PET-OMat-S (machine-learned potential) gives rutile SnO$_{2}$ in #136 (biaxial ε$_{∥}$ = +1.5%, (001) plane) an atomic volume of 12.9 Å3/atom. Experimentally, unstrained SnO2 (P42/mnm) has a volume of 11.92 Å³/atom (diffraction). PBE predicts that Bi$_{5}$FeK$_{6}$ in #59 has an atomic volume of 42.0 Å3/atom. PBEsol gives Ti6Ni7Ga16 in Fm-3m (at 3 GPa) an atomic volume of 13.6 Å3/atom. SevenNet-l3i5 (machine-learned potential) predicts that TiSe in P63/mmc (-2.4% biaxial strain in the (0001) plane) has an atomic volume of 16.7 Å3/atom. In the lab, unstrained TiSe (P63/mmc) shows a volume of 17.06 Å³/atom (diffraction). PET-MAD-S 1.6 (machine-learned potential) predicts that Al$_{5}$Mo in #182 has an atomic volume of 15.1 Å3/atom. As measured, it has a volume of 15.43 Å³/atom (diffraction). WC predicts that Ga3AlP3As in Cm (-1.5% uniaxial strain along [010]) has an atomic volume of 21.0 Å3/atom. AM05 predicts that MoW$_{2}$S$_{9}$ in #164 has an atomic volume of 25.1 Å3/atom. PBE predicts that MnMgSe$_{2}$ in #8 (biaxial ε$_{∥}$ = +1%, (001) plane) has an atomic volume of 26.6 Å3/atom. PBE predicts that FeCo in #65 has an atomic volume of 11.4 Å3/atom. When FeCo (Pm-3m) is measured, the volume is 11.66 Å³/atom (diffraction). AM05 gives ordered SnHf$_{0.5}$Zr$_{0.5}$O$_{3}$ in #160 an atomic volume of 14.3 Å3/atom. PET-OMAD-S (machine-learned potential) predicts that gamma-Nb$_{5}$Si$_{3}$ has an atomic volume of 16.0 Å3/atom. As measured, Nb5Si3 (I4/mcm) has a volume of 15.91 Å³/atom (diffraction). MACE-MPA-0 (machine-learned potential) predicts that TiSiO4 in C2 has an atomic volume of 16.0 Å3/atom. PBE+U gives GaCo$_{5}$Y$_{3}$Eu$_{2}$ in #63 an atomic volume of 20.8 Å3/atom. PBEsol gives CrB in Cmcm (-0.8% biaxial strain in the (001) plane) an atomic volume of 8.0 Å3/atom. In experiments on unstrained CrB (Cmcm), the volume is 8.50 Å³/atom (diffraction). PBEsol predicts that IrO2 in P42/mnm has an atomic volume of 10.5 Å3/atom. As measured, it has a volume of 10.68 Å³/atom (diffraction). PBE+U predicts that MnCr$_{2}$Na$_{2}$O$_{7}$ in #113 has an atomic volume of 15.5 Å3/atom.